Computed values

r2SCAN+rVV10 run on Pd2Ni2SiGe3 in Pm, As substituting for Si, 1 in 4 (remark: doubtful: it includes the strain energy of another functional's geometry) finished: substitution energy = 0.41 eV
PBE+D3 run on tetragonal barium tetrafluorostannate, sheet, 2 layers finished: electron affinity = 2.06 eV
r²SCAN run on monoclinic Cs2PdPt2S4 in C2/m, #12 (remark: doubtful: it includes the strain energy of another functional's geometry) finished: energy of mixing from Cs2Pt3S4 and Cs2Pd3S4 in the Fmmm structure = -4.416 meV/atom
r2SCAN+D3(BJ) run on 4H-tin disulfide (remark: doubtful: it includes the strain energy of another functional's geometry) finished: formation energy = -0.60 eV/atom [experiment: SnS2 (hexagonal, P-3m1): formation enthalpy -153.6 kJ/mol (298.15 K)]
LDA run on tetragonal BN (boron nitride) in I-4m2, #119, C on the N site, under -2% of biaxial strain in the (001) plane, 1 in 16 (remark: doubtful) finished: net spin moment of the cell = 0.002 μB, largest spin moment on one atom = 0.000 μB
GGA-PBE run on WSiC2 in P63mc, (10-10) surface, 13.4 Å film finished: mean distance to the nearest neighbour = 1.909 Å, distance between the film's outermost nuclei = 12.82 Å, shortest distance between two atoms = 1.808 Å
PBE0 run on trigonal PbSiC2 in P3m1, #156 finished: theoretical widest gap near the Fermi level = 1.909 eV, theoretical gap between filled and empty levels = 1.909 eV
PW91 run on Al5Sb2As3 in Cm (remark: doubtful: it includes the strain energy of another functional's geometry) finished: formation energy = -0.38 eV/atom
r²SCAN run on matteuccite (NaH3SO5) finished: mean distance from S to its 4 nearest neighbours = 1.490 Å
r²SCAN run on tetragonal ordered Zr0.5Hf0.5O2 in P-4m2, #115 finished: theoretical widest gap near the Fermi level = 4.846 eV, theoretical gap between filled and empty levels = 4.846 eV
optB88-vdW run on Ta2C in Fd-3m, (001) surface, 4.4 Å film finished: density of states within about 0.2 eV of the Fermi level = 0.654 states/eV per atom
GGA-PBEsol run on olivine-type Mn2SiS4 in Pnma, #62 (remark: not the ground state) finished: lattice constant a = 12.49 Å, lattice constant b = 7.313 Å, lattice constant c = 5.868 Å [experiment: a = 12.692, b = 7.435, c = 5.941 Å (olivine, orthorhombic, 300 K, powder XRD, on the paper's own axes)]